OFR2 gives the La-Ti-Ni-Zn compound LaTiNi2Zn [I-4m2, #119] a theoretical band gap Eg of 0.00 eV.
As measured, SrO (Fm-3m) has a band gap of 6.0 eV. HSE06 hybrid DFT predicts that SrO [P63/mmc] (started as wurtzite) has a theoretical band gap Eg of 4.01 eV.
WC gives As4BeGe2Zn [I-4, #82] (+4.5% shear deformation between [100] and [001]) a theoretical band gap Eg of 0.31 eV.
TASK gives ordered Sn0.125Ge0.125Si0.75 [P-42m, #111] (biaxially strained by +1.2% in the (001) plane) a theoretical band gap Eg of 0.62 eV.
DFT-LDA predicts that La3NOS2 [C2/m, #12] has a theoretical band gap Eg of 1.85 eV.
In the lab, unstrained Ni2B (I4/mcm) shows a band gap of 0 eV (metallic, no gap). AM05 predicts that Ni2B [I4/mcm] (+1.2% uniaxial strain along [001]) has a theoretical band gap Eg of 0.00 eV.
evGW0@r2SCAN gives cesium calcium bromide (CsCaBr3) [P4/mbm, #127] a theoretical band gap Eg of 7.26 eV.
Measurements on unstrained BaSe3 (P-421m) find a band gap of 1.6 eV (powder, optical absorption edge). sX-LDA predicts that barium selenide (BaSe3) [P-421m, #113] (+1.2% [100] uniaxial strain) has a theoretical band gap Eg of 1.47 eV.